GGA-PBEsol run on Ti4Co7Ge6 in Im-3m, uniaxial strain ∥ [111]: +1% finished: volume = 12.8 Å³ per atom
RPBE run on InCl, sheet, using the InBr cell parameters finished: electron affinity = 2.25 eV
SCAN run on Pb3Zr2SnO9 in P4/mmm, external pressure of 3 GPa finished: volume = 13.8 Å³ per atom
SevenNet-0 (machine-learned potential) run on wurtzite GaSb in P63mc, -1.5% uniaxial strain along [11-20] finished: energy relative to the unstrained cell = 0.960 meV/atom, uniaxial stress, positive in tension = -0.678 GPa
PET-OMAD-S (machine-learned potential) run on Li2TaNbO6 in R3 finished: volume = 10.5 Å³ per atom
GGA-PBEsol run on Pb2BiTaO6 in P4/mmm, external pressure of 3 GPa finished: density of states within about 0.2 eV of the Fermi level = 0.192 states/eV per atom
LDA (VWN) run on ordered Hf0.75Ti0.25S2 in P-3m1 (remark: doubtful) finished: mean electron mass = 1.09 electron masses
SCAN run on orthorhombic CrVO4 in Cmcm, -1.5% uniaxial strain along [001], other dimensions held finished: mean electron mass = 1.10 electron masses
PET-OMat-S (machine-learned potential) run on K2ZrMoO6 in P4/mmm, external pressure of 8 GPa finished: volume = 12.9 Å³ per atom
revPBE+D3(BJ) run on t-Te, ε_biax = +1.5% in the (10-10) plane (remark: without LO-TO splitting) finished: top optical phonon = 125 cm⁻¹ [experimental value: unstrained Te (P3221): highest zone-centre phonon = 142 cm⁻¹ (Raman)]
r²SCAN run on LuInO3 in R-3 finished: density = 8.442 g/cm³, mean distance to the nearest neighbour = 2.152 Å, lattice constant a = 5.589 Å, lattice constant c = 14.74 Å, mean distance from the Lu site to its 6 nearest neighbours = 2.242 Å [experimental value: LuInO3 (P63cm): density = 8.3 g/cm³]
optB88-vdW run on PtSeTe in P3m1 finished: volume = 23.9 Å³ per atom
PBE+D3(BJ) run on ordered In0.75Ga0.25P in P-43m finished: energy of formation = -0.24 eV per atom
GFN1-xTB (tight binding) run on ordered W0.5Mo0.5Se1.75Te0.25 in Pm, ε_biax = +1% in the (001) plane finished: energy relative to the unstrained cell = 1.999 meV/atom, mean in-plane stress, positive in tension = 1.615 GPa
GFN1-xTB (tight binding) run on ordered In0.5Al0.5P0.5As0.5 in P3m1, +4.5% strain along [11-20], no Poisson relaxation finished: lowest optical phonon at the zone centre (negative if imaginary) = 35.35 cm⁻¹
SevenNet-l3i5 (machine-learned potential) run on Al3B3N4Sb2 in Amm2 (remark: doubtful: it includes the strain energy of another functional's geometry) finished: energy of formation = -0.16 eV per atom